Benchmark for C10H6BrNO2 (P-1)

Volume. In the lab it is 11.86 Å³/atom (122 K, diffraction). Calculations give 11.39 Å³/atom with r²SCAN+rVV10.